DFT results

Task: estimate the DFT (r2SCAN) result for tetragonal MoNiSr$_{2}$O$_{6}$.
Answer: net magnetic moment μ 0.20 μB/atom

Q: What does DFT-PBEsol give for Co$_{2}$SrAs$_{2}$ in #139 (applied [001]–[110] shear of +2.25%)?
A: The net magnetic moment μ is 0.18 μB/atom.

Q: What does hybrid DFT (HSE06) give for NdSe in #225 (at the lattice parameters of NdTe)?
A: The net magnetic moment μ is 1.85 μB/atom.

Task: estimate the DFT-PBEsol result for ZrCo$_{2}$PbO$_{6}$ in #123 (remark: doubtful).
Answer: net magnetic moment μ 0.04 μB/atom

Q: What does r2SCAN+rVV10 give for a two-dimensional (2D) nanosheet of Mn$_{2}$AsPO$_{6}$ (remark: not the ground state)?
A: The net magnetic moment μ is 1.00 μB/atom.

Task: estimate the DFT-PBEsol result for Ni$_{3}$FeB$_{2}$ in #42.
Answer: net magnetic moment μ 0.34 μB/atom

Q: What does DFT (LDA) give for Ni12HgAl3 in P4/mmm?
A: The net magnetic moment μ is 0.13 μB/atom.

Q: What does DFT-PBEsol give for CdMnTe$_{2}$ in #160 (at the lattice parameters of MnHgTe$_{2}$)?
A: The net magnetic moment μ is 1.25 μB/atom.

Task: estimate the HSEsol result for kalininite (Cr$_{2}$ZnS$_{4}$).
Answer: net magnetic moment μ 0.86 μB/atom
In the lab, it shows a saturation moment per atom of 0.8571 μB (single crystal, in a saturating field, 1.5 K, pulsed-field magnetisation).

Task: estimate the PBE+U result for Li2MnInF7 in Imma.
Answer: net magnetic moment μ 0.00 μB/atom

Task: estimate the DFT (r2SCAN) result for BaMn5O7 in P63mc.
Answer: net magnetic moment μ 1.77 μB/atom

Q: What does DFT-PBEsol give for Ni$_{2}$PdCoFe$_{4}$ in #38?
A: The net magnetic moment μ is 1.70 μB/atom.

Q: What does PBE+U give for Cr$_{2}$Ge$_{2}$O$_{7}$ in #12?
A: The net magnetic moment μ is 0.00 μB/atom.

Task: estimate the DFT-PBEsol result for MnBaO$_{3}$ in #160 (biaxial ε$_{∥}$ = +3%, (0001) plane).
Answer: net magnetic moment μ 0.20 μB/atom

Task: estimate the WC result for a two-dimensional (2D) nanosheet of NiMgClBr$_{3}$.
Answer: net magnetic moment μ 0.33 μB/atom

Task: estimate the SCAN result for NiVSi in #216.
Answer: net magnetic moment μ 0.33 μB/atom

Task: estimate the DFT-PBE result for Al$_{6}$CuAg$_{2}$NiCo$_{2}$ in #25.
Answer: net magnetic moment μ 0.08 μB/atom

Task: estimate the hybrid DFT (HSE06) result for Cr$_{2}$CN in #123.
Answer: net magnetic moment μ 0.00 μB/atom

Q: What does DFT-PBE give for FeCo in #166?
A: The net magnetic moment μ is 1.90 μB/atom.
In experiments on FeCo (ordered CsCl type, Pm-3m), the saturation moment per atom is 2.5 μB (298 K, atomically ordered, approximate value).

Q: What does DFT-PBEsol give for TbTe$_{2}$ in #129 (biaxial ε$_{∥}$ = +1.5%, (001) plane)?
A: The net magnetic moment μ is 1.95 μB/atom.

Q: What does DFT-PBE give for PtCo$_{2}$Fe in #225?
A: The net magnetic moment μ is 1.68 μB/atom.

Q: What does DFT-PBEsol give for LuCrO3 in Pnma (+3% biaxial strain in the (001) plane) (remark: not the ground state)?
A: The net magnetic moment μ is 0.60 μB/atom.

Q: What does PBE+U give for Ti$_{3}$SrEu$_{2}$O$_{9}$ in #194?
A: The net magnetic moment μ is 0.93 μB/atom.

Task: estimate the DFT-PBEsol result for MnCd$_{2}$S$_{3}$ in #44 (+1.5% uniaxial strain parallel to [010]).
Answer: net magnetic moment μ 0.83 μB/atom